Computed values

formula & space group & case & theory & remark & computed energy gap [eV] & experiment \\
\hline
VWSi4 & Cmmm & - & r²SCAN & - & 0.00 & - \\
Al7Te10 & R32 & -1% biaxial strain in the (10-10) plane & HSE06@PBE & doubtful: the k-points may have missed a band edge, or a crossing of bands & 2.19 & - \\
M'-type yttrium tantalate & - & uniaxially strained by -1% along [010] & GGA-PBE & - & 4.02 & YTaO4 (P2/c): optical gap 5.1 eV (at an unstated temperature, from absorption and luminescence, on a powder) \\
TiSi3C4 & P-4m2 & - & PBE0 & - & 2.61 & - \\
Cd5MgS6 & Cm & - & GGA-PBE & - & 1.36 & - \\
Ag4AsI & I4/mmm & - & WC & - & 0.00 & - \\
Ag2Cu3Al3 & C2/m & at 6 GPa & WC & - & 0.00 & - \\
CaZn2P2 & P-3m1 & under biaxial strain of +3% in the (10-10) plane, other dimensions fixed & WC & - & 0.54 & - \\
Sc4SSeTe4 & C2/m & - & PBE+D3(BJ) & - & 0.00 & - \\
CO2 (carbon dioxide) & P6222 & - & HSE06@PBE & - & 8.46 & - \\
GaSbTe3 & - & two-dimensional structure & LDA & - & 0.00 & - \\
MgGeSi2O7 & C2 & - & HSE06@PBE & - & 5.58 & - \\
Rb2Zr2O5 & P4/mmm & - & optB88-vdW & - & 1.81 & - \\
HfSn3O8 & C222 & under biaxial strain of -2.25% in the (001) plane, other dimensions fixed & GGA-PBEsol & - & 2.78 & - \\
MoZrS4 & - & sheet, on the lattice of MoReS4 & GGA-PBE & - & 0.00 & - \\
HfTiN & Cmmm & uniaxially strained by +1.2% along [010] & r2SCAN+SOC & - & 0.00 & - \\
AsSbSTe2 & - & two-dimensional structure & PBE+SOC & - & 0.71 & - \\
WMoSe2Te2 & P3m1 & ε = -2.4% along [1-100], all other strain components zero & GW (G0W0 from PBE) & doubtful & 0.84 & - \\
alpha-MnS & Fm-3m & at 6 GPa & HSEsol & not the ground state & 0.00 & - \\
cubic lanthanum ferrite & Pm-3m & - & AM05 & - & 0.00 & - \\
W2MoSi6 & C222 & ε = +2.4% along [100], all other strain components zero & GGA-PBE & - & 0.00 & - \\
rock-salt RbCl & Fm-3m & +3% biaxial strain in the (001) plane, other dimensions held & GGA-PBE & - & 4.65 & unstrained RbCl (NaCl type, Fm-3m): band gap 8.2 eV \\
ZrSi2O6 & C222 & at p = 8 GPa & HSE06@PBE & - & 6.72 & - \\
CdGeI4 & Pm & ε = -2.25% along [010], all other strain components zero & HSE06@PBE & - & 2.36 & - \\